DFT results

Calculations on Ga2AlAs3 in Cm with DFT-PBEsol yield an average volume per atom of 22.8 Å^3/atom.
As measured, CsNiCl3 (P63/mmc) has a volume of 25.93 Å³/atom (100 K, diffraction). With MACE-MPA-0+D3(BJ) (machine-learned potential), we obtain for CsNiCl3 in P63/mmc an average volume per atom of 26.8 Å^3/atom.
In experiments on InSb (F-43m), the volume is 33.85 Å³/atom (diffraction). With DFT-PBEsol, we obtain for wurtzite InSb an average volume per atom of 34.7 Å^3/atom.
Calculations on Hf1 N4 Nb3 in Imm2 with PET-OMat-S (machine-learned potential) yield an average volume per atom of 11.1 Å^3/atom.
With MACE-MPA-0 (machine-learned potential), we obtain for S5 Se2 Sn4 Te1 in Cm an average volume per atom of 26.3 Å^3/atom.
Calculations on Li3Ag in Fm-3m with PET-OMAD-S (machine-learned potential) yield an average volume per atom of 16.2 Å^3/atom.
With DFT-PBEsol, we obtain for Lu1 O7 Sc2 Ta1 in C2221 an average volume per atom of 11.7 Å^3/atom.
Calculations on Ag2 P2 S5 Te1 in Cm with PET-OMat-S (machine-learned potential) yield an average volume per atom of 24.6 Å^3/atom.
In experiments on Ti (P63/mmc), the volume is 17.64 Å³/atom (diffraction). Calculations on Ti in Cmcm with PET-MAD-S 1.6 (machine-learned potential) yield an average volume per atom of 17.4 Å^3/atom.
Calculations on Nb1 O5 V1 in P2/m with DFT-PBEsol yield an average volume per atom of 15.5 Å^3/atom.
With PET-OMat-S (machine-learned potential), we obtain for Al4 Cu1 Ru1 in P4/nmm an average volume per atom of 16.5 Å^3/atom.
Calculations on Ag1 Au3 La3 Sn4 in Cm with PET-MAD-S 1.6 (machine-learned potential) yield an average volume per atom of 25.2 Å^3/atom.
With PET-MAD-S 1.6 (machine-learned potential), we obtain for PtAuSn8 in C222 an average volume per atom of 24.8 Å^3/atom.
With PET-OMat-S (machine-learned potential), we obtain for Pb2 Se1 Te1 in Pmc21 an average volume per atom of 33.5 Å^3/atom.
Measurements on Ba1 C2 N2 S2 (C2/c) find a volume of 21.29 Å³/atom (diffraction). With DFT-PBEsol, we obtain for Ba1 C2 N2 S2 in C2/c an average volume per atom of 21.0 Å^3/atom.
Calculations on Ge2 Th1 in I41/amd with PET-MAD-S 1.6 (machine-learned potential) yield an average volume per atom of 22.5 Å^3/atom.
Calculations on In3 P2 Sb1 in I-4m2 with DFT-r2SCAN yield an average volume per atom of 28.7 Å^3/atom.
With PET-OMat-S (machine-learned potential), we obtain for Br7 Cl1 Li6 V1 in I4mm an average volume per atom of 21.8 Å^3/atom.
In experiments on Si (Fd-3m), the volume is 20.02 Å³/atom (298 K, diffraction). Calculations on ST12 Si with Tersoff (force field) yield an average volume per atom of 19.1 Å^3/atom.
With DFT-r2SCAN, we obtain for Co2 Mn3 Ni7 in P2/m an average volume per atom of 11.3 Å^3/atom.
Measurements on CsPbCl3 (Pm-3m) find a volume of 35.22 Å³/atom (diffraction). With DFT-PBEsol, we obtain for cubic perovskite CsPbCl3 an average volume per atom of 35.5 Å^3/atom.
Calculations on Bi1 Sb1 Te3 in R3m with SevenNet-0+D3(BJ) (machine-learned potential) yield an average volume per atom of 32.4 Å^3/atom.
Calculations on Al1 As3 Ga1 In1 in Pm with PET-OMat-S+D3(BJ) (machine-learned potential) yield an average volume per atom of 24.6 Å^3/atom.
Calculations on Mo1 Rb4 Se4 in P-43m with PET-OMat-S (machine-learned potential) yield an average volume per atom of 38.3 Å^3/atom.
With DFT-PBEsol, we obtain for HfZr2SnO8 in P-1 an average volume per atom of 12.5 Å^3/atom.
With PET-MAD-S 1.6 (machine-learned potential), we obtain for Ga2Al3Sb5 in Cm an average volume per atom of 29.3 Å^3/atom.
With DFT-PBEsol, we obtain for LuF3 in P-3m1 an average volume per atom of 13.2 Å^3/atom.
Calculations on TiWO4 in I-4m2 with DFT-r2SCAN yield an average volume per atom of 10.9 Å^3/atom.
With DFT-r2SCAN, we obtain for Bi1 Fe2 Sb1 Ta2 in P-4m2 an average volume per atom of 17.8 Å^3/atom.
Experiment gives TiN (Fm-3m) a volume of 9.51 Å³/atom (diffraction). Calculations on rock-salt TiN in Fm-3m with DFT-PBE yield an average volume per atom of 9.6 Å^3/atom.
Calculations on YScAs2 in P4/mmm with PET-MAD-S 1.6 (machine-learned potential) yield an average volume per atom of 22.8 Å^3/atom.
Calculations on Mg4 S1 Se3 in R3m with PET-OMat-S (machine-learned potential) yield an average volume per atom of 26.0 Å^3/atom.